DFT results

Within HSE06, the point defect Vac_Sr^{0} (site 1 of 2) in Mo1 O8 Sr4 V1 (Cmmm, no. 65) (28-atom supercell, elemental reference states) (remark: doubtful: it includes the strain energy of another functional's geometry) is found to have a formation energy E_f of 3.89 eV.
Within PBEsol, the (100) face of Au1 Hf1 Ta1 (P4/nmm, no. 129) (5.1 Å thick layer) is found to have a work function of 3.87 eV.
Ca3 Ge1 Ni7 Si1 (R3m, no. 160) was studied in LAK (remark: doubtful: it includes the strain energy of another functional's geometry), where its enthalpy of formation equals -0.23 eV/atom.
The point defect Si_Zn^{0} in Al2 La1 Si1 Zn1 (I4mm, no. 107) (25-atom supercell, elemental reference states) was studied in PBEsol, where its formation energy E_f equals 0.07 eV.
Within r2SCAN, the point defect Ar_i^{0} in Br6 Ca2 Mn1 (P-31m, no. 162) (supercell size: 27 atoms) is found to have a net magnetic moment of the simulation cell (spin only) of 15 Bohr magnetons and a largest on-site spin moment of 4.572 Bohr magnetons.
Within HSE06, Cl6 Li1 Mn2 Na1 (R3, no. 146) is found to have an effective mass of electrons of 2.75 m_e.
O substituting for F in Tl2GeF6 (Fm-3m) (1 in 24) was studied in TASK (remark: doubtful: the run may have ended in a false, metastable or unconverged electronic or spin state), where its calculated energy gap between occupied and unoccupied states equals 0.000 eV.
Within HSE06, Ir substituting for Zn in stannite Cu2ZnSiTe4 (I-42m) (1 in 4) (remark: doubtful: it includes the strain energy of another functional's geometry) is found to have an energy of substitution of 2.55 eV.
Within r2SCAN, Cu2 Y1 Zn1 (Pnma, no. 62) is found to have a near-Fermi-level density of states (DOS, window half-width ≈ 0.4 eV) of 0.477 states/eV per atom.
LaPd (P21/m) was studied in HSEsol, where its volume per atom equals 24.9 A^3/atom.
Within r2SCAN, the (100) surface of HfVGa (P4/nmm) (9.2 Å film) is found to have a nearest-neighbor distance averaged over all atoms of 2.603 Å, a distance between the top and bottom atomic planes of the slab of 7.537 Å and a minimum atomic pair distance r_min of 2.495 Å.
CaFeGe2O6 (C2/c) was studied in PBEsol, where its near-Fermi-level density of states (DOS, window half-width ≈ 0.4 eV) equals 0.221 states/eV per atom, its spin polarisation in the vicinity of the Fermi level equals -94.70 % and its largest on-site spin moment equals 3.485 Bohr magnetons. In the lab, it shows an ordered moment of 4.4 μB (for Fe, 4 K, neutron powder diffraction).
The (110) face of As1 La1 P1 (P21/c, no. 14) (10.1 Å thick layer) was studied in r2SCAN, where its nearest-neighbor distance averaged over all atoms equals 2.497 Å, its distance between the top and bottom atomic planes of the slab equals 9.387 Å and its minimum atomic pair distance r_min equals 2.246 Å.
The (11-20) face of Co2 Ni1 Si4 Ti2 (P-3m1, no. 164) (3.8 Å thick layer) was studied in PBEsol, where its work function equals 4.22 eV.
Ca2 Pb4 Se3 Te3 (Pmmm, no. 47) was studied in PBEsol, where its volume per atom equals 30.4 A^3/atom.
Hf1 Sb1 Se4 (C2/m, no. 12) was studied in r2SCAN+D3(BJ), where its mean interlayer d-spacing equals 6.186 Å.